First-principles data

Ti$_5$Mo$_6$Cu [Immm, no. 71]; EAM (force field); atomic volume: 16.0 Å^3/atom
ScAgTe$_2$ [P3m1, no. 156]; r2SCAN; atomic volume: 29.3 Å^3/atom
2H-SrNiO$_3$, -3% uniaxial strain along [1-100]; PET-OMat-S+D3(BJ) (machine-learned potential); atomic volume: 11.7 Å^3/atom
In$_2$GaAl$_2$N$_5$ [I$\bar{4}$m2, no. 119]; PBEsol; atomic volume: 12.5 Å^3/atom
SnGe$_2$C$_4$Si [Aem2, no. 39]; PET-OMAD-S (machine-learned potential); atomic volume: 12.4 Å^3/atom
URu2Si2 [I4/mmm]; PBEsol (remark: not the ground state); atomic volume: 15.8 Å^3/atom; vs observed: volume 17.16 Å³/atom (diffraction)
Ga4TeSe5 [C2]; LDA; atomic volume: 21.7 Å^3/atom
Ti$_2$Pt$_3$S$_5$Se$_5$ [P3m1, no. 156]; GFN1-xTB (tight binding) (remark: doubtful: it relaxed to a cell whose proportions differ from the given one's by over 8%); atomic volume: 17.6 Å^3/atom
Sc$_2$Ni$_6$B [Fm$\bar{3}$m, no. 225], +2.4% uniaxial strain along [110]; HSE12s; atomic volume: 11.7 Å^3/atom
CSe$_2$ [P4$_2$/mnm, no. 136]; rev-vdW-DF2 (remark: doubtful: it relaxed to a cell whose proportions differ from the given one's by over 8%); atomic volume: 30.9 Å^3/atom
CuNiSn$_8$ [C222, no. 21]; PET-OMat-S (machine-learned potential); atomic volume: 24.1 Å^3/atom
C$_4$H$_2$N$_2$S$_4$ [P2$_1$/c, no. 14], at 4.5 GPa; r²SCAN+rVV10; atomic volume: 12.2 Å^3/atom
C$_2$H$_4$O$_2$SSe [Pc, no. 7]; HSE06+D3; atomic volume: 12.0 Å^3/atom; vs observed: volume 11.87 Å³/atom (173 K, diffraction)
MgHF [I4$_1$md, no. 109]; r2SCAN; atomic volume: 10.5 Å^3/atom
Cu$_2$ZnHfS$_4$ [I$\bar{4}$, no. 82]; PET-OMat-S (machine-learned potential); atomic volume: 20.1 Å^3/atom
CaBi$_2$HfO$_6$ [R3, no. 146], at 8 GPa; PET-OMat-S+D3(BJ) (machine-learned potential); atomic volume: 13.8 Å^3/atom
B11 TiAu [P4/nmm], -1% biaxial strain in the (001) plane; r2SCAN; atomic volume: 16.7 Å^3/atom; vs observed: unstrained TiAu (Pm-3m): volume 17.23 Å³/atom (diffraction)
Pb$_2$CdSnSe$_4$ [R3m, no. 160]; r2SCAN; atomic volume: 27.2 Å^3/atom
LaScAl$_2$O$_6$ [P4/mmm, no. 123]; r2SCAN; atomic volume: 10.1 Å^3/atom
In4PbGe3Te4 [Pm], +2.25% biaxial strain in the (001) plane; PET-OMat-S+D3(BJ) (machine-learned potential); atomic volume: 33.7 Å^3/atom
Sn4GeSi3 [Amm2]; GFN1-xTB (tight binding); atomic volume: 27.5 Å^3/atom
V$_2$Se$_3$ [P$\bar{3}$1c, no. 163]; PET-OMat-S (machine-learned potential); atomic volume: 19.1 Å^3/atom
SnGeSb [P$\bar{3}$m1, no. 164]; PET-MAD-S 1.6 (machine-learned potential); atomic volume: 34.7 Å^3/atom
C$_6$H$_{12}$N$_2$S$_4$ [P$\bar{1}$, no. 2], at 1 GPa; r²SCAN+D3(BJ); atomic volume: 9.9 Å^3/atom